DFT results

Experimentally, unstrained PdSe2 (Pbca) has a band gap of 0.4 eV (powder, resistivity). When 1T-palladium diselenide (uniaxial strain ε = +2% along [0001]) is calculated with DFT (PBEsol), the theoretical E_gap is 0.00 eV.
We ran WC on orthorhombic LuN2OTa in No. 46 and found that its theoretical E_gap is 1.07 eV.
When TaTiNb4Si4 in P4/m (+1% biaxial strain in the (001) plane, other dimensions held) is calculated with hybrid DFT (HSE06), the theoretical E_gap is 0.00 eV.
When ScZrZn in P4/nmm (on the lattice of ScZrAl) is calculated with DFT (PBEsol), the theoretical E_gap is 0.00 eV.
We ran DD-r²SCANH on rhombohedral In3N7Sc4 in No. 160 (uniaxial strain ε = -3% along [0001]) and found that its theoretical E_gap is 2.03 eV.
We ran optB88-vdW on tetragonal AsCa4Cd in No. 123 and found that its theoretical E_gap is 0.00 eV.
When HgB2C8N8 in P-3m1 (+3% biaxial strain in the (0001) plane, other dimensions held) is calculated with r²SCAN+D3(BJ), the theoretical E_gap is 5.23 eV.
When monoclinic Bi2NiPd8Pt in No. 12 (at 3 GPa) is calculated with hybrid DFT (HSE06), the theoretical E_gap is 0.00 eV.
We ran DFT (PBEsol) on cubic MoZn7 in No. 225 and found that its theoretical E_gap is 0.00 eV.
When Ti2NbC in C2/m is calculated with HISS, the theoretical E_gap is 0.00 eV.
When PtSeO4 in I-4 (on the lattice of PtSO4) is calculated with hybrid DFT (HSE06), the theoretical E_gap is 2.92 eV.
When CdGaSbTe in R3m is calculated with hybrid DFT (HSE06), the theoretical E_gap is 0.61 eV.
We ran DSH on hexagonal Hf2N2Se in No. 194 and found that its theoretical E_gap is 1.63 eV.
We ran DFT (PBEsol) on BiSb in R3m and found that its theoretical E_gap is 0.00 eV.
In the lab, Ga2Al3N5 (alloy, P63mc) shows a band gap of 5.0 eV (film, 10 K, band-edge photoluminescence peak). When Ga2Al3N5 in Imm2 is calculated with mBJ, the theoretical E_gap is 4.14 eV.
We ran DFT (LDA) on orthorhombic NZn2 in No. 58 and found that its theoretical E_gap is 0.00 eV.
We ran hybrid DFT (HSE06) on tetragonal CaHfPt2Sn in No. 119 and found that its theoretical E_gap is 0.00 eV.
When orthorhombic ordered Mg0.5Zn0.5S in No. 33 (ε_biax = -0.5% in the (001) plane) is calculated with r²SCAN+D4, the theoretical E_gap is 3.55 eV.
When tetragonal ordered AlP0.75As0.25 in No. 115 (uniaxial strain ε = -1.6% along [100]) is calculated with MN12-SX, the theoretical E_gap is 2.01 eV.
We ran DFT (r2SCAN) on CaPt3Cu2 in P6/mmm and found that its theoretical E_gap is 0.00 eV.
We ran hybrid DFT (HSE06) on tetragonal AlMg2Ti in No. 123 and found that its theoretical E_gap is 0.00 eV.
We ran DFT (LDA) on Ba2SrPbSe4 in P2/m and found that its theoretical E_gap is 2.08 eV.
We ran sX-LDA on GeSi5 in Imm2 and found that its theoretical E_gap is 0.78 eV.
When GeVTe3 in R-3 is calculated with hybrid DFT (HSE06), the theoretical E_gap is 0.79 eV.